Calculated properties

r2SCAN run on NpNi4Zn (F-43m) finished: cell volume per atom = 13.4 Å³/atom
r2SCAN run on Li9Al4As7 (F-43m) finished: cell volume per atom = 20.1 Å³/atom
r2SCAN run on KCrF4 (P-62m) finished: total magnetic moment per atom = 0.00 μB/atom
HSE06 run on RbMgP (P6_3/mmc) finished: calculated minimum direct energy gap = 1.61 eV
HSE06 run on TaSiCl8 (C2/m) finished: calculated minimum direct energy gap = 2.21 eV
r2SCAN run on NbCoH3 (Cmcm) finished: cell volume per atom = 7.1 Å³/atom
r2SCAN+D4 run on NbI3Br (P-1) finished: cell volume per atom = 35.8 Å³/atom
r2SCAN+rVV10 run on BaTb2NiO5 (Immm) (remark: 4f moments left out) finished: total magnetic moment per atom = 0.00 μB/atom
PBE+U run on LiV2F6 (P4_2nm) finished: density = 3.46 g cm⁻³
PBE run on CsGaSe2 (I-4) finished: cell volume per atom = 33.2 Å³/atom
r2SCAN run on Zr2Ni2In (P4/mbm) finished: cell volume per atom = 17.1 Å³/atom
PBE run on YMg3 (R-3m) finished: ΔE_f = -0.08 eV atom⁻¹
PBE run on CsCl-type TbMg finished: cell volume per atom = 27.4 Å³/atom; vs observed: volume 26.96 Å³/atom (diffraction)
r2SCAN run on K2BaSnTe4 (I-42m) finished: density = 4.59 g cm⁻³, formation energy with respect to competing phases = 5 meV per atom, cohesion energy = 3.17 eV atom⁻¹; vs observed: K2BaSnTe4 (cubic): density 4.745 g/cm³ (single crystal, calculated from X-ray cell)
r2SCAN run on magnesium boron nitride (P6_3/m) finished: density = 2.96 g cm⁻³, cohesion energy = 4.68 eV atom⁻¹; vs observed: Mg3BN3 (hexagonal, Mg3BN3(I), low-pressure phase, P63/mmc): density 2.39 g/cm³
r2SCAN+rVV10 run on K2SnTe5 (I4/mcm) finished: total magnetic moment per atom = 0.00 μB/atom
r2SCAN run on YbMg (Pm-3m) finished: ΔE_f = -0.10 eV atom⁻¹
HSE06 run on TlAuSe2 (P4/mbm) finished: calculated bandgap = 0.21 eV
HSE06 run on Na2MgSnS4 (P2/m) finished: calculated bandgap = 1.64 eV
r2SCAN run on sinhalite (MgAlBO4) finished: density = 3.46 g cm⁻³, formation energy with respect to competing phases = -12 meV per atom, cohesion energy = 6.29 eV atom⁻¹; vs observed: density 3.48 g/cm³ (sinhalite, specific gravity)
r2SCAN run on K2PdPt2Se4 (Fmmm) finished: cell volume per atom = 26.6 Å³/atom
HSE06 run on KAg(OH)2 (C2/m) finished: calculated bandgap = 3.48 eV
HSE06 run on BaZn(BO3)F (P-6) finished: total magnetic moment per atom = 0.00 μB/atom
r2SCAN+rVV10 run on Sr2Fe2O5 (I4/mmm) finished: ΔE_f = -2.23 eV atom⁻¹; vs observed: Sr2Fe2O5 (Ima2): formation enthalpy -509.6 kcal/mol (298 K)